Calculated properties

When a neutral O vacancy in Zn4SO3 (space group P-43m) (32 atoms/cell) is calculated with GGA-PBE, the average outward breathing displacement of the defect's nearest neighbours is -0.065 Å and the maximum change in position of a host atom is 0.136 Å. We ran r²SCAN on the (11-20) surface of CdZnSeTe (space group R3m) (12.7 Å film) and found that its EA is 3.99 eV. We ran r²SCAN on a neutral Sr vacancy in SrI2 (space group Fm-3m) (24-atom cell) and found that its calculated widest gap in the density of states around E_F is 3.547 eV and its calculated E_gap (HOMO-LUMO) is 0.000 eV. When BaCuF4 (010) (space group Cmc21) (film 21.4 angstroms in thickness) is calculated with GGA-PBEsol, the average distance from each atom to its closest neighbor is 2.084 Å, the vertical distance between the film's topmost and bottommost nuclei is 19.77 Å and the minimum interatomic distance is 1.906 Å. We ran MACE-MPA-0 (machine-learned potential) on Li5Sn2 (0001) (space group R-3m) (film 6.6 angstroms in thickness) and found that its surface formation energy is 0.64 J/m2. When iron (space group Fm-3m) is calculated with MEAM (force field), the average volume per atom is 11.8 Å^3/atom. Measurements on Fe (Im-3m) find a volume of 11.70 Å³/atom (8 K, diffraction). We ran GGA-PBEsol on gamma′-AlCo3 and found that its average volume per atom is 11.1 Å^3/atom. We ran GGA-PBEsol on B replacing N (next to 4 Hf and 2 Ti) in HfTi2N3 (space group I4/mmm) (1 out of 15) and found that its D(E) averaged from about 0.4 eV below to about 0.4 eV above E_F is 0.383 states/eV per atom. We ran r²SCAN on the (010) surface of LuTaO4 (space group Pc) (15.1 Å film) and found that its ionisation energy is 7.64 eV. We ran MACE-MPA-0 (machine-learned potential) on a neutral Se self-interstitial in copper zinc germanium selenide (space group I-4) (32-atom simulation cell, with respect to the elemental phases) and found that its energy of formation is 1.73 eV. We ran GGA-PBE on NaBiSO (space group I41md) (remark: doubtful: the cell and its end members may not have kept one structure) and found that its mixing energy relative to NaBiS2 and NaBiO2 in the I41/amd structure is 119.3 meV/atom. When monoclinic gallium(III) oxide (100) (film 11.9 angstroms in thickness) is calculated with r²SCAN, the calculated bandgap is 2.90 eV. Measurements on bulk Ga2O3 (β, C2/m) find an optical gap of 4.7 eV (single crystal, (100) face, UV transmission). When Sn replacing Al in MoAlSi (space group P3212) (1 out of 9) is calculated with GGA-PBEsol, the a-axis lattice constant is 4.746 Å, the c-axis lattice parameter is 6.610 Å, the average of the 10 shortest interatomic distances from the doping site is 2.740 Å and the lattice volume change on a per-atom basis is 1.788 %. When NiTi (space group P21/m) (under -1.5% of biaxial strain in the (010) plane) is calculated with r²SCAN, the D(E) averaged from about 0.4 eV below to about 0.4 eV above E_F is 0.764 states/eV per atom. We ran r²SCAN on Ga replacing Sn in ordered Sn0.5Si0.5O2 (space group Cmmm) (1 out of 4) and found that its a-axis lattice constant is 6.225 Å, its cell parameter along the b axis is 6.420 Å, its c-axis lattice parameter is 2.906 Å, its average of the 6 shortest interatomic distances from the doping site is 1.978 Å and its lattice volume change on a per-atom basis is -2.042 %. We ran WC on L10 NiCu and found that its average volume per atom is 10.8 Å^3/atom. We ran GGA-PBEsol on a (001)-oriented surface of galena (lead(II) sulfide) (space group Fm-3m) (film 12.1 angstroms in thickness) and found that its ionisation energy is 4.58 eV. In the lab, PbS (Fm-3m) shows an ionisation energy of 5 eV (photoemission threshold). We ran HSE on CdZnAsPS6 (space group P1) and found that its calculated bandgap is 2.84 eV. When indium antimonide is calculated with GGA-PBEsol, the a-axis lattice constant is 6.523 Å, the ρ is 5.662 g cm⁻³, the average distance from each atom to its closest neighbor is 2.824 Å and the minimum interatomic distance is 2.824 Å. Experiment gives it a = 6.479 Å (298 K) and a density of 5.78 g/cm³ (cubic). When wurtzite cadmium selenide (10-10) (film 7.4 angstroms in thickness) is calculated with GGA-PBEsol, the ionisation energy is 5.69 eV. Measurements on CdSe (P63mc) find an ionisation energy of 6.62 eV (photoemission). We ran PBE+D3(BJ) on Sb replacing As in AlAsS2Se2 (space group P-4) (1 out of 4) and found that its a-axis lattice constant is 6.160 Å, its c-axis lattice parameter is 8.416 Å, its average of the 4 shortest interatomic distances from the doping site is 2.465 Å and its lattice volume change on a per-atom basis is 2.316 %. We ran GGA-PBEsol on Bi replacing Si in ordered PtGe0.5Si0.5 (space group P21/m) (1 out of 8) and found that its a-axis lattice constant is 5.788 Å, its cell parameter along the b axis is 3.665 Å, its c-axis lattice parameter is 6.053 Å, its average of the 8 shortest interatomic distances from the doping site is 2.842 Å and its lattice volume change on a per-atom basis is 3.193 %. We ran MACE-MPA-0 (machine-learned potential) on Na3TlTe3 (space group Pm-3m) and found that its formation energy from the elements is -0.58 eV per atom. We ran MACE-MPA-0 (machine-learned potential) on a neutral Ni-on-Si antisite in CoNiSi4 (space group P4/mmm) (24-atom simulation cell, with respect to the elemental phases) and found that its energy of formation is 0.30 eV.